Calculated properties

ordered In0.5Al0.5As0.75Sb0.25 (space group Pm)
functional: r²SCAN
G_Hill: 33.40 GPa
Young's modulus (Voigt–Reuss–Hill average): 84.75 GPa
ν (Hill average): 0.269
Vickers hardness predicted by an empirical model: 5.043 GPa
isotropic aggregate VP: 4.680 km s⁻¹

K2TaBiO6 (space group Amm2)
functional: SevenNet-l3i5 (machine-learned potential)
G_Hill: 66.60 GPa
Young's modulus (Voigt–Reuss–Hill average): 159.7 GPa
ν (Hill average): 0.199
isotropic aggregate VP: 5.220 km s⁻¹
speed of sound (shear waves, polycrystal): 3.200 km s⁻¹
ΘD (elastic): 432.2 K

titanium(III) nitride
functional: PET-MAD-S 1.6 (machine-learned potential)
G_Hill: 153.3 GPa
Young's modulus (Voigt–Reuss–Hill average): 382.4 GPa
elastic tensor component C11: 550.1 GPa
elastic tensor component C12: 103.4 GPa
elastic tensor component C44: 118.6 GPa
ν (Hill average): 0.247
experimental value: shear modulus 173 GPa (Brillouin scattering), Young's modulus 440 GPa, C11 625 GPa (cubic), C12 165 GPa (cubic), C44 163 GPa (cubic), Poisson's ratio 0.25

ordered Mg0.5Cd0.5Te (space group R3m)
functional: SevenNet-0+D3(BJ) (machine-learned potential)
G_Hill: 8.85 GPa
Young's modulus (Voigt–Reuss–Hill average): 24.66 GPa
elastic tensor component C11: 53.56 GPa
elastic tensor component C12: 33.11 GPa
elastic tensor component C13: 30.22 GPa
elastic tensor component C33: 53.75 GPa

LuInN2 (space group P4/mmm)
functional: MACE-MPA-0 (machine-learned potential)
G_Hill: 124.7 GPa
Young's modulus (Voigt–Reuss–Hill average): 303.6 GPa
elastic tensor component C11: 377.8 GPa
elastic tensor component C12: 65.21 GPa
elastic tensor component C13: 99.64 GPa
elastic tensor component C33: 326.8 GPa

LaScAl2N4 (space group R-3m)
functional: PET-OMat-S (machine-learned potential)
G_Hill: 79.04 GPa
Young's modulus (Voigt–Reuss–Hill average): 205.7 GPa
elastic tensor component C11: 280.4 GPa
elastic tensor component C12: 121.9 GPa
elastic tensor component C13: 85.93 GPa
elastic tensor component C33: 417.1 GPa

wurtzite SiGe (space group P63mc)
functional: LDA
G_Hill: 61.76 GPa
Young's modulus (Voigt–Reuss–Hill average): 149.5 GPa
relative total energy (P3m1 phase taken as zero): 18.79 meV/atom
ν (Hill average): 0.210
Vickers hardness predicted by an empirical model: 9.325 GPa

rock-salt indium mononitride
functional: SevenNet-l3i5 (machine-learned potential)
G_Hill: 84.75 GPa
Young's modulus (Voigt–Reuss–Hill average): 214.9 GPa
elastic tensor component C11: 254.4 GPa
elastic tensor component C12: 104.4 GPa
elastic tensor component C44: 91.98 GPa
ν (Hill average): 0.268

cubic perovskite caesium calcium fluoride
functional: GGA-PBEsol
G_Hill: 29.46 GPa
Young's modulus (Voigt–Reuss–Hill average): 74.77 GPa
elastic tensor component C11: 109.0 GPa
elastic tensor component C12: 26.47 GPa
elastic tensor component C44: 23.45 GPa
experimental value: shear modulus 30.6 GPa (Voigt average of measured elastic constants), C11 102 GPa, C12 25.3 GPa, C44 25.5 GPa

Ga3PAs2 (space group Imm2), keeping the In3PAs2 lattice
functional: GFN1-xTB (tight binding)
G_Hill: 24.05 GPa
Young's modulus (Voigt–Reuss–Hill average): 55.54 GPa
ν (Hill average): 0.155
isotropic aggregate VP: 3.874 km s⁻¹
speed of sound (shear waves, polycrystal): 2.476 km s⁻¹
ΘD (elastic): 268.3 K

KTiPBr2 (space group P-6m2), on the lattice of KHfPBr2
functional: PET-MAD-S 1.6 (machine-learned potential)
G_Hill: 10.17 GPa
Young's modulus (Voigt–Reuss–Hill average): 27.25 GPa
elastic tensor component C11: 40.81 GPa
elastic tensor component C12: 34.54 GPa
elastic tensor component C13: 11.53 GPa
elastic tensor component C33: 58.00 GPa

ordered Ge0.125Si0.875 (space group P-43m)
functional: GGA-PBE
G_Hill: 60.98 GPa
Young's modulus (Voigt–Reuss–Hill average): 147.7 GPa
elastic tensor component C11: 147.3 GPa
elastic tensor component C12: 54.25 GPa
elastic tensor component C44: 73.06 GPa

PbTiO2S (space group P4/mmm)
functional: MACE-MPA-0 (machine-learned potential)
G_Hill: 60.11 GPa
Young's modulus (Voigt–Reuss–Hill average): 152.6 GPa
elastic tensor component C11: 245.8 GPa
elastic tensor component C12: 127.2 GPa
elastic tensor component C13: 39.35 GPa
elastic tensor component C33: 152.8 GPa

GdNiBi (space group F-43m)
functional: GGA-PBEsol
G_Hill: 52.07 GPa
Young's modulus (Voigt–Reuss–Hill average): 130.5 GPa
elastic tensor component C11: 183.3 GPa
elastic tensor component C12: 40.58 GPa
elastic tensor component C44: 42.07 GPa
maximum local spin moment: 6.806 μ_B

ordered Ga0.5Al0.5Sb (space group P3m1)
functional: MACE-MPA-0+D3(BJ) (machine-learned potential)
G_Hill: 25.93 GPa
Young's modulus (Voigt–Reuss–Hill average): 67.63 GPa
elastic tensor component C11: 93.95 GPa
elastic tensor component C12: 45.13 GPa
elastic tensor component C13: 32.63 GPa
elastic tensor component C33: 109.7 GPa

MgCd3Zn3O7 (space group Cm)
functional: MACE-MPA-0 (machine-learned potential)
G_Hill: 28.96 GPa
Young's modulus (Voigt–Reuss–Hill average): 79.51 GPa
ν (Hill average): 0.372
isotropic aggregate VP: 5.037 km s⁻¹
speed of sound (shear waves, polycrystal): 2.270 km s⁻¹
ΘD (elastic): 315.3 K

InAl2P2As (space group P3m1)
functional: PET-OMat-S (machine-learned potential)
G_Hill: 36.22 GPa
Young's modulus (Voigt–Reuss–Hill average): 92.14 GPa
elastic tensor component C11: 119.7 GPa
elastic tensor component C12: 41.13 GPa
elastic tensor component C13: 37.04 GPa
elastic tensor component C33: 137.2 GPa

LiCuCl2 (space group P4/mmm)
functional: SevenNet-l3i5 (machine-learned potential)
G_Hill: 13.67 GPa
Young's modulus (Voigt–Reuss–Hill average): 37.15 GPa
elastic tensor component C11: 62.58 GPa
elastic tensor component C12: 27.15 GPa
elastic tensor component C13: 39.68 GPa
elastic tensor component C33: 58.67 GPa

wurtzite mercury(II) telluride
functional: Stillinger-Weber (force field)
G_Hill: 14.44 GPa
Young's modulus (Voigt–Reuss–Hill average): 38.89 GPa
elastic tensor component C11: 62.67 GPa
elastic tensor component C12: 33.65 GPa
elastic tensor component C13: 30.61 GPa
elastic tensor component C33: 65.70 GPa
experimental value: HgTe (F-43m): shear modulus 14.7 GPa, Young's modulus 39.4 GPa (290 K, Hill average from single-crystal stiffnesses)

Hf3V2N5 (space group Immm)
functional: MACE-MPA-0 (machine-learned potential)
G_Hill: 108.1 GPa
Young's modulus (Voigt–Reuss–Hill average): 279.6 GPa
ν (Hill average): 0.294
isotropic aggregate VP: 5.833 km s⁻¹
speed of sound (shear waves, polycrystal): 3.153 km s⁻¹
ΘD (elastic): 473.9 K

HfSiC2 (space group P3m1)
functional: r²SCAN
G_Hill: 57.31 GPa
Young's modulus (Voigt–Reuss–Hill average): 155.0 GPa
elastic tensor component C11: 304.0 GPa
elastic tensor component C12: 97.50 GPa
elastic tensor component C13: 103.3 GPa

NaCl-type stannous selenide
functional: AM05
G_Hill: 32.28 GPa
Young's modulus (Voigt–Reuss–Hill average): 80.86 GPa
elastic tensor component C11: 143.1 GPa
elastic tensor component C12: 10.16 GPa
elastic tensor component C44: 18.98 GPa
ν (Hill average): 0.253
experimental value: SnSe (α, Pnma): shear modulus 16 GPa, Young's modulus 39 GPa, Poisson's ratio 0.22

TaCuAl2 (space group I-4m2)
functional: MACE-MPA-0 (machine-learned potential)
G_Hill: 45.91 GPa
Young's modulus (Voigt–Reuss–Hill average): 125.2 GPa
elastic tensor component C11: 187.2 GPa
elastic tensor component C12: 179.3 GPa
elastic tensor component C13: 102.3 GPa
elastic tensor component C33: 235.2 GPa

TlGaPAs (space group Pmm2)
functional: GGA-PBE
remark: doubtful
G_Hill: 30.43 GPa
Young's modulus (Voigt–Reuss–Hill average): 77.00 GPa
ν (Hill average): 0.265
isotropic aggregate VP: 3.966 km s⁻¹
speed of sound (shear waves, polycrystal): 2.243 km s⁻¹
ΘD (elastic): 250.4 K

Li3As (space group P63/mmc), on the lattice of Li3P
functional: PET-OMat-S (machine-learned potential)
G_Hill: 38.98 GPa
Young's modulus (Voigt–Reuss–Hill average): 92.64 GPa
elastic tensor component C11: 121.0 GPa
elastic tensor component C12: 28.21 GPa
elastic tensor component C13: 5.35 GPa
elastic tensor component C33: 126.9 GPa

ZrRuSi2 (space group P4/mmm)
functional: PET-OMat-S (machine-learned potential)
G_Hill: 33.08 GPa
Young's modulus (Voigt–Reuss–Hill average): 93.22 GPa
elastic tensor component C11: 196.5 GPa
elastic tensor component C12: 180.4 GPa
elastic tensor component C13: 134.3 GPa
elastic tensor component C33: 249.6 GPa

Ru2CoNiSi8 (space group Cm)
functional: PET-OMat-S (machine-learned potential)
G_Hill: 55.41 GPa
Young's modulus (Voigt–Reuss–Hill average): 149.1 GPa
ν (Hill average): 0.345
isotropic aggregate VP: 6.577 km s⁻¹
speed of sound (shear waves, polycrystal): 3.195 km s⁻¹
ΘD (elastic): 444.8 K

CaZrSb2 (space group R-3m)
functional: MACE-MPA-0 (machine-learned potential)
G_Hill: 31.57 GPa
Young's modulus (Voigt–Reuss–Hill average): 78.46 GPa
elastic tensor component C11: 90.84 GPa
elastic tensor component C12: 20.13 GPa
elastic tensor component C13: 38.75 GPa
elastic tensor component C33: 80.72 GPa

hafnium(IV) selenide (space group Pa-3)
functional: PBE+D3(BJ)
G_Hill: 33.26 GPa
Young's modulus (Voigt–Reuss–Hill average): 89.13 GPa
relative energy (octahedral 1T polymorph taken as zero): 292.7 meV/atom
ν (Hill average): 0.340
isotropic aggregate VP: 4.140 km s⁻¹
speed of sound (shear waves, polycrystal): 2.038 km s⁻¹

zinc-blende InP (space group F-43m)
functional: PBEsol+D3
G_Hill: 30.82 GPa
Young's modulus (Voigt–Reuss–Hill average): 80.22 GPa
elastic tensor component C11: 93.07 GPa
elastic tensor component C12: 54.43 GPa
elastic tensor component C44: 42.16 GPa
experimental value: shear modulus 34.3 GPa (isotropic average of measured elastic constants), Young's modulus 86 GPa, C11 102.2 GPa (zinc blende, 300 K), C12 56.1 GPa, C44 46 GPa (single crystal, 298 K)

Sn2NS (space group P4/mmm)
functional: PET-MAD-S 1.6 (machine-learned potential)
G_Hill: 37.96 GPa
Young's modulus (Voigt–Reuss–Hill average): 97.13 GPa
elastic tensor component C11: 122.5 GPa
elastic tensor component C12: 71.14 GPa
elastic tensor component C13: 30.98 GPa
elastic tensor component C33: 149.2 GPa

In4PAsSb2 (space group R3m)
functional: GGA-PBEsol
G_Hill: 22.30 GPa
Young's modulus (Voigt–Reuss–Hill average): 58.15 GPa
elastic tensor component C11: 82.26 GPa
elastic tensor component C12: 35.71 GPa
elastic tensor component C13: 29.29 GPa
elastic tensor component C33: 92.00 GPa